Calculated properties

Pb$_3$Ni$_8$Sr$_3$ (space group No. 58)
functional: GGA-PBE
net magnetic moment: 0.00 μB per atom

VLi$_2$O$_3$ (space group No. 9), magnetic moments reversed on every other (001) plane
functional: GGA-PBE
net magnetic moment: 0.00 μB per atom

FeBa$_2$TeO$_6$ (space group No. 139)
functional: BLYP+U
net magnetic moment: 0.42 μB per atom

Fe$_6$ZrGe$_6$ (space group No. 191), +1.2% isotropic strain within the (11-20) plane
functional: LDA (VWN)
net magnetic moment: 0.80 μB per atom

MnGe$_2$Cr$_2$O$_6$ (space group No. 58)
functional: r²SCAN
net magnetic moment: 0.27 μB per atom

CoRu$_2$Ni (space group No. 187), in the unit cell of MoRu$_2$Co
functional: GGA-PBE
remark: doubtful: the run may have ended in a false, metastable or unconverged electronic or spin state
net magnetic moment: 0.00 μB per atom

MnPS$_3$ (space group No. 12)
functional: r²SCAN
net magnetic moment: 0.00 μB per atom

Cr$_3$Fe$_2$Sr$_5$O$_{14}$ (space group No. 164)
functional: r²SCAN
net magnetic moment: 0.17 μB per atom

CdS$_2$V$_2$O$_{10}$ (space group No. 70)
functional: PBE+U
net magnetic moment: 0.25 μB per atom

Pd$_2$Mn (space group No. 62), +1% isotropic strain within the (001) plane
functional: GGA-PBEsol
net magnetic moment: 0.00 μB per atom

TaFeSe$_4$ (space group No. 187), FM state
functional: rVV10
net magnetic moment: 0.28 μB per atom

NiMn$_3$C (space group No. 123)
functional: GGA-PBEsol
remark: doubtful
net magnetic moment: 0.18 μB per atom

FeMnSSe, sheet, uniaxial ΔL/L$_0$ = -1.2% along the in-plane direction orthogonal to a shortest lattice vector
functional: GGA-PBEsol
remark: doubtful
net magnetic moment: 0.31 μB per atom

Cd$_3$RhY$_7$Eu$_3$ (space group No. 194)
functional: PBE+U
net magnetic moment: 0.00 μB per atom

GdFe2Ge2 (space group I4/mmm, No. 139)
functional: r²SCAN
net magnetic moment: 2.40 μB per atom

Na2ZnMnF7 (space group Imma)
functional: PBE+U
net magnetic moment: 0.36 μB per atom

CoMnAsCl (space group No. 156), 4 GPa
functional: GGA-PBE
net magnetic moment: 0.63 μB per atom

Bi$_2$MnTe$_4$, sheet
functional: GGA-PBE
net magnetic moment: 0.71 μB per atom

Fe$_8$Zn$_3$CoO$_{16}$ (space group No. 115)
functional: PBE+U
net magnetic moment: 1.32 μB per atom

CrV$_3$O$_8$ (space group No. 65), +1.5% isotropic strain within the (001) plane
functional: optB86b-vdW
net magnetic moment: 0.41 μB per atom

MnB$_2$ (space group No. 191), +3% isotropic strain within the (0001) plane
functional: GGA-PBE
net magnetic moment: 0.00 μB per atom
experimental value: unstrained MnB2 (AlB2 type, P6/mmm): saturation moment per atom = 0.0833 μB (bulk magnetic measurements)

NiCoFe$_2$ (space group No. 123), +1% isotropic strain within the (001) plane
functional: GGA-PBEsol
net magnetic moment: 1.93 μB per atom

AlGaNi$_6$ (space group No. 123), +2% biaxial strain in (001), no Poisson relaxation
functional: GGA-PBEsol
net magnetic moment: 0.18 μB per atom

Ni$_3$Fe$_5$Ti$_2$Zr$_2$ (space group No. 194)
functional: GGA-PBE
net magnetic moment: 0.49 μB per atom

Ni$_3$FeB$_2$ (space group No. 42)
functional: GGA-PBEsol
remark: not the ground state
net magnetic moment: 0.30 μB per atom

Fe3Co4Pt (space group I4/mmm)
functional: GGA-PBEsol
net magnetic moment: 1.87 μB per atom

IrCo$_3$ (space group No. 25), +3% isotropic strain within the (001) plane
functional: GGA-PBE
net magnetic moment: 1.36 μB per atom

cementite (Fe$_3$C) (space group No. 62)
functional: GGA-PBEsol
net magnetic moment: 1.24 μB per atom
experimental value: saturation moment per atom = 1.2 μB (cementite, 291 K, average per Fe atom at 18 C)

cubic CoSrO$_3$, +0.5% isotropic strain within the (001) plane
functional: GGA-PBEsol
net magnetic moment: 0.48 μB per atom
experimental value: unstrained CoSrO3 (cubic perovskite, Pm-3m): saturation moment per atom = 0.5 μB

Co$_2$B (space group No. 140)
functional: GGA-PBE
remark: doubtful
net magnetic moment: 0.67 μB per atom
experimental value: saturation moment per atom = 0.507 μB (Al2Cu type, bulk magnetic measurements)

Ni$_6$Pt$_3$Fe$_2$Mn (space group No. 25), +1.5% [001]/[100] shear strain
functional: GGA-PBEsol
net magnetic moment: 1.21 μB per atom

MnNaCsF$_6$ (space group No. 216)
functional: r²SCAN
net magnetic moment: 0.33 μB per atom